Simulation summary

We ran hybrid DFT (HSE06) on Mg3Rh2H12 [P-3] and found that its theoretical Eg (direct) is 4.18 eV. When Sr2La2O5 [P-3m1] is calculated with DFT (r2SCAN), the theoretical Eg (direct) is 3.88 eV. We ran r²SCAN+rVV10 on Cs8AuTl3In8 [R-3c] and found that its theoretical Eg (direct) is 0.73 eV. We ran hybrid DFT (HSE06) on Li4TeO5 [I4/m] and found that its theoretical Eg (direct) is 4.91 eV. In the lab, Cu2ZnGeS4 (Pmn21) shows a smallest direct gap of 2.38 eV (300 K, electrolyte electroreflectance). When copper zinc germanium sulfide [P-42m] is calculated with hybrid DFT (HSE06), the theoretical Eg (direct) is 1.38 eV. We ran hybrid DFT (HSE06) on Ho2Te5O13 [P-1] (remark: 4f levels left out) and found that its theoretical Eg (direct) is 4.27 eV. When Si4C4HF [P3m1] is calculated with DFT (r2SCAN), the theoretical Eg (direct) is 3.27 eV. Experiment gives NaSbO3 (brizziite, R-3) a density of 4.82 g/cm³ (specific gravity). Experiment gives NaSbO3 (ilmenite, R-3) a band gap of 3.6 eV. When cubic perovskite sodium antimonate is calculated with r²SCANh, the theoretical Eg (direct) is 2.68 eV, the ρ_calc is 5.46 g/cm³ and the energy relative to competing phases is 117 meV atom⁻¹. When Rb3S2F [P4/mmm] is calculated with hybrid DFT (HSE06), the theoretical Eg (direct) is 2.37 eV and the theoretical band gap including spin-orbit coupling is 2.35 eV. When V(AsO4)F [Pnma] is calculated with r²SCAN+U+rVV10, the theoretical Eg (direct) is 1.55 eV. When Sr2LaCoO5 [Pna21] is calculated with hybrid DFT (HSE06), the theoretical Eg (direct) is 3.14 eV and the ρ_calc is 5.54 g/cm³. We ran DFT (r2SCAN) on Al2NbO5 [P-1] and found that its theoretical Eg (direct) is 0.95 eV. When CsPdF4 [C2/c] is calculated with hybrid DFT (HSE06), the theoretical Eg (direct) is 2.50 eV. We ran r²SCAN+U on Ti3V2O8 [P42/nnm] and found that its theoretical Eg (direct) is 0.39 eV. We ran r²SCAN+U+rVV10 on Mn2Si4O11 [P-1] and found that its theoretical Eg (direct) is 2.25 eV. We ran r²SCAN+rVV10 on La2ZnNiS5 [Pnma] and found that its theoretical Eg (direct) is 1.17 eV. When Cs3NaGe2Si2 [Pnma] is calculated with r²SCANh, the theoretical Eg (direct) is 2.08 eV, the theoretical band gap including spin-orbit coupling is 2.08 eV and the ρ_calc is 3.45 g/cm³. When MnVSiO5 [Cc] is calculated with hybrid DFT (HSE06), the theoretical Eg (direct) is 2.54 eV, the ρ_calc is 3.84 g/cm³ and the energy relative to competing phases is 60 meV atom⁻¹. When ordered MnSe0.5S0.5 [Pmma] is calculated with hybrid DFT (HSE06), the theoretical Eg (direct) is 2.97 eV. We ran r²SCAN+rVV10 on Sc3AsO6 [P-1] and found that its theoretical Eg (direct) is 4.00 eV. We ran DFT (r2SCAN) on BaSnMoO6 [P312] and found that its theoretical Eg (direct) is 2.30 eV. We ran hybrid DFT (HSE06) on lithium nitrate [P6322] and found that its theoretical Eg (direct) is 4.83 eV. When Cr2SiO4 [Fddd] is calculated with hybrid DFT (HSE06), the theoretical Eg (direct) is 3.98 eV, the ρ_calc is 4.17 g/cm³ and the energy relative to competing phases is 49 meV atom⁻¹. We ran hybrid DFT (HSE06) on triphosphorus pentanitride [Pnnm] and found that its theoretical Eg (direct) is 3.64 eV. We ran hybrid DFT (HSE06) on ordered Mg0.75Zn0.25O [I4/mmm] and found that its theoretical Eg (direct) is 5.47 eV. When NaPmO2 [R-3m] is calculated with DFT (r2SCAN) (remark: 4f levels left out), the theoretical Eg (direct) is 4.80 eV. When BaPdSc2O6 [Cmcm] is calculated with r²SCAN+rVV10, the theoretical Eg (direct) is 0.48 eV. We ran hybrid DFT (HSE06) on BeSiO3 [R-3c] and found that its theoretical Eg (direct) is 8.12 eV. When SrCaHf2O6 [Pmn21] is calculated with hybrid DFT (HSE06), the theoretical Eg (direct) is 6.06 eV and the theoretical band gap including spin-orbit coupling is 5.96 eV. We ran hybrid DFT (HSE06) on ordered CsGe0.5Si0.5 [P23] and found that its theoretical Eg (direct) is 2.02 eV and its theoretical band gap including spin-orbit coupling is 2.02 eV. We ran hybrid DFT (HSE06) on Ba4As2Te [Cc] and found that its theoretical Eg (direct) is 1.76 eV. When Lu2AlWN5 [P21/c] (nonmagnetic calculation) is calculated with DFT (r2SCAN), the theoretical Eg (direct) is 3.14 eV.